[vdW-DF] HfNbC2 (space group #123): c13 = 107.8 GPa, c33 = 562.4 GPa, c44 = 173.0 GPa, Hill-averaged Poisson ratio = 0.202, longitudinal sound velocity vl (polycrystalline) = 7.125 km s⁻¹, shear sound speed (polycrystalline) = 4.356 km s⁻¹
[DFT-PBE] GaBiO4 (space group P3121), +1.5% biaxial strain in the (0001) plane: average volume per atom = 17.3 Å^3/atom
[DFT (r2SCAN)] Hg6S2Se3Te (space group #156), (0001) plane strained biaxially by +2%: energy relative to the unstrained structure = 5.828 meV atom⁻¹, mean in-plane stress (negative in compression) = 1.569 GPa
[DFT-PBE] Hf4CrN5 (space group I4/m), -3% biaxial strain in the (001) plane: electronic density of states near the Fermi level (within about 0.2 eV) = 0.360 states/eV per atom, spin polarization around the Fermi energy = 16.54 %, highest spin moment of any atom = 2.648 μB
[DFT-PBEsol] LiCu3 (space group I4/mmm), -1% biaxial strain in the (110) plane: electronic density of states near the Fermi level (within about 0.2 eV) = 0.308 states/eV per atom, mean magnitude of the group velocity on the Fermi surface = 8.841 10⁵ m/s
[DFT-PBE] SrMgH4 (space group #36), at p = 2 GPa: static dielectric constant ε0 = 12.6
[DFT-PBEsol] GeTiO3 (space group #38): theoretical direct band gap = 2.334 eV
[EAM (force field)] Fe3PtNi3 (space group #160), (0001) plane strained biaxially by -2.4%: average volume per atom = 11.3 Å^3/atom
[DFT (LDA)] wurtzite AlP (space group P63mc), +2% uniaxial strain along [11-20]: energy relative to the unstrained structure = 3.175 meV atom⁻¹, σ_uniaxial (tensile > 0) = 2.525 GPa
[DFT-PBEsol] GeBr2, 2D sheet: lowest optical phonon frequency at Γ (imaginary shown as negative) = 64.93 cm-1
[DFT-PBEsol] LiCrS2 (space group C2/m), +1.6% biaxial strain in the (001) plane: highest spin moment of any atom = 2.691 μB, energy relative to the unstrained structure = 3.640 meV atom⁻¹, mean in-plane stress (negative in compression) = 2.537 GPa; vs measured: unstrained LiCrS2 (P-3m1): ordered moment 2.26 μB (powder, for Cr, neutron diffraction)
[DFT (LDA)] V4CN3 (space group P3m1), at 4.5 GPa: electronic density of states near the Fermi level (within about 0.2 eV) = 0.725 states/eV per atom
[GFN1-xTB (tight binding)] LiCuTi4S8 (space group F-43m): electronic density of states near the Fermi level (within about 0.4 eV) = 0.921 states/eV per atom
[hybrid DFT (HSE06)] Sc3In2N5 (space group #166), (0001) plane strained biaxially by -0.75%: theoretical direct band gap = 3.046 eV
[DFT (r2SCAN)] WHfS2Se2 (space group #187), fixed WMoS2Se2 cell: electronic density of states near the Fermi level (within about 0.2 eV) = 0.266 states/eV per atom
[DFT (LDA)] Ga2AlAs2Sb (space group P3m1): GH = 38.51 GPa, E_Hill = 96.75 GPa, c11 = 123.1 GPa, c12 = 42.64 GPa, c13 = 32.37 GPa, c33 = 133.9 GPa
[DFT-PBE] Ga3Al4PAs6 (space group #8): a-axis lattice constant = 13.38 Å, unit-cell parameter b = 4.036 Å, c-axis lattice parameter = 12.10 Å, calculated density = 4.077 g/cm3, average nearest-neighbor distance = 2.455 Å, lattice parameter β (conventional cell) = 95.74 degrees
[DFT-PBE] orthorhombic NiSi (space group #62), uniaxial [001] strain of -1.2% (remark: without LO-TO splitting): highest phonon wavenumber at q = 0 (without LO–TO splitting) = 396 cm-1; vs measured: NiSi (Pnma): highest zone-centre phonon 398 cm⁻¹ (film, Raman scattering at room temperature)
[PET-OMAD-S (machine-learned potential)] CdHgSTe (space group R3m), +3% biaxial strain in the (0001) plane: lowest optical phonon frequency at Γ (imaginary shown as negative) = 20.08 cm-1
[PET-OMat-S+D3(BJ) (machine-learned potential)] TiSn2SSe5 (space group #156): heat of formation = -0.62 eV/atom
[DFT-PBE] Mg2PdZn (space group #123), uniaxial [110] strain of -3%: lowest optical phonon frequency at Γ (imaginary shown as negative) = 119.0 cm-1
[DFT (LDA)] CdSnGe2O4 (space group #8): average volume per atom = 13.6 Å^3/atom
[rev-vdW-DF2] Cu2PBr (space group #187): heat of formation = 0.09 eV/atom
[MACE-MPA-0+D3(BJ) (machine-learned potential)] HfZrO4 (space group #12): heat of formation = -3.64 eV/atom